Task: estimate the PBE result for rock-salt ZnO.
Answer: calculated smallest direct gap 2.100 eV
When ZnO (P63mc) is measured, the band gap is 3.44 eV (0 K).

Task: estimate the MACE-MPA-0 (machine-learned potential) result for chalcopyrite CdGeAs2 ((001) biaxial strain, ε = +1.5%) (remark: without LO-TO splitting).
Answer: highest zone-center phonon 229 cm⁻¹
Experimentally, CdGeAs2 (I-42d) has a highest zone-centre phonon of 274 cm⁻¹ (at room temperature, by Raman scattering, on a slice of an ingot).

Task: estimate the PBE result for fluorite-type CoSi2.
Answer: elastic constant C44 83.35 GPa
As measured, it has a C44 of 84 GPa (single crystal, 298 K, ultrasonic).

Q: What does PBE+D3(BJ) give for MoSSe (space group P3m1)?
A: The shear modulus (Hill average) is 43.03 GPa, the Young's modulus (Hill average) is 103.7 GPa, the elastic constant C11 is 207.2 GPa, the elastic constant C12 is 46.63 GPa and the elastic constant C13 is 12.16 GPa.

Task: estimate the PBE+D3 result for Sn5CdMg2O8 (space group Pm) (remark: doubtful: the gap is so narrow that the bands may be crossed or inverted).
Answer: calculated band gap 0.1 eV

Task: estimate the TPSS result for NbTaSe5 (space group Pm) (remark: doubtful: it includes the strain energy of another functional's geometry).
Answer: formation energy -0.4 eV per atom

Task: estimate the MACE-MPA-0 (machine-learned potential) result for Al3InC3 (space group P-6m2) (uniaxially strained by +1.5% along [1-100]).
Answer: volume 14 Å³ per atom

Q: What does PBEsol give for HfGeSiO6 (space group P2) (remark: doubtful)?
A: The hole mass (harmonic mean over directions) is 2.503 m_e.

Q: What does PBEsol give for InGa2N3 (space group I4/mmm)?
A: The lowest optical phonon at the zone centre (negative if imaginary) is -123.4 cm⁻¹.

Task: estimate the PBE+U result for Mg2Co2Ir2O9 (space group P-3c1).
Answer: lattice constant a 5.119 Å and lattice constant c 13.96 Å

Q: What does PBE give for SiSn (space group P3m1) (ε_biax = -1.5% in the (0001) plane, all other strains zero) (remark: doubtful: the gap is so narrow that the bands may be inverted)?
A: The electron effective mass is 0.16 electron masses.

Task: estimate the HSE06@PBE result for GeSnO2 (space group P4mm) (on the lattice of CdSnO2).
Answer: calculated smallest direct gap 2.582 eV

Task: estimate the PBE result for FeZr6Te2 (space group P-62m) ((0001) biaxial strain, ε = +3%).
Answer: strain normal to the (0001) plane -2.102 %

Task: estimate the PBE result for Be2CaCS (space group P3m1) ((0001) biaxial strain, ε = +1.2%).
Answer: lowest optical phonon at the zone centre (negative if imaginary) 172.0 cm⁻¹ and mean electronic relative permittivity 7.237

Q: What does PBE give for HfTa3O8 (space group P4/mmm)?
A: The formation energy is -2.5 eV per atom.

Q: What does LDA give for SnNbSr2O6 (space group P4/mmm)?
A: The volume is 13 Å³ per atom.

Q: What does HSE06 give for GeSiO4 (space group Cmmm) (+1% uniaxial strain along [010])?
A: The calculated smallest direct gap is 4.581 eV.

Q: What does PBE give for alpha-Sn (space group Fd-3m) (remark: without LO-TO splitting)?
A: The highest zone-center phonon is 174 cm⁻¹.
Experiment gives Sn (diamond cubic (alpha-Sn), Fd-3m) a highest zone-centre phonon of 198 cm⁻¹ (film, 300 K, Raman spectroscopy).

Q: What does r2SCAN give for Ti4Co3MgO12 (space group Im-3)?
A: The magnetic moment is 0.5 μB per atom.

Q: What does PBE0 give for GaIn3Te2Se2 (space group Cm)?
A: The calculated smallest direct gap is 1.393 eV.

Task: estimate the HSE06 result for an ultrathin sheet of TiBr3 (both in-plane lattice constants changed by +0.75%).
Answer: largest spin moment on one atom 0.925 μB

Task: estimate the Stillinger-Weber (force field) result for an ultrathin sheet of WSeTe (both in-plane lattice constants changed by -1%).
Answer: energy relative to the unstrained cell 2.719 meV/atom and mean in-plane stress, positive in tension -1.315 N/m

Task: estimate the PBE+D3(BJ) result for ReMoW2S8 (space group Pmm2) (ε_biax = +1.5% in the (010) plane, all other strains zero).
Answer: mean distance to the nearest neighbour 2.403 Å, shortest distance from S to its first shell of neighbours 2.379 Å and longest distance from S to its first shell of neighbours 2.444 Å

Q: What does GFN1-xTB (tight binding) give for SnSi7 (space group R3) (external pressure of 4.5 GPa) (remark: without LO-TO splitting)?
A: The highest zone-center phonon is 496 cm⁻¹.

Task: estimate the PBE0@PBE result for a sheet of GaS.
Answer: ionization energy 7.2 eV

Task: estimate the rev-vdW-DF2 result for HgCdS2 (space group P3m1).
Answer: volume 26 Å³ per atom

Task: estimate the PBE+U result for Fe4GdBaO7 (space group P2_1).
Answer: formation energy -2.2 eV per atom

Q: What does PBEsol give for MoNb2ZrN4 (space group P2/m) (uniaxially strained by -0.8% along [010])?
A: The volume is 11 Å³ per atom.

Q: What does PBEsol give for AlCoCu2 (space group P3m1) (lattice fixed to that of Ir2CoAl) (remark: doubtful)?
A: The largest spin moment on one atom is 1.228 μB.

Task: estimate the PBEsol result for SrCaO2 (space group P4/mmm).
Answer: formation energy -2.9 eV per atom

Task: estimate the PET-MAD-S 1.6 (machine-learned potential) result for In2NSb (space group Cm) (-1.2% uniaxial strain along [100]).
Answer: volume 23 Å³ per atom

Q: What does PET-OMat-S (machine-learned potential) give for Ta2VC3 (space group I4/mmm) (+0.75% biaxial strain in the (001) plane)?
A: The energy relative to the unstrained cell is 2.544 meV/atom and the mean in-plane stress, positive in tension is 5.013 GPa.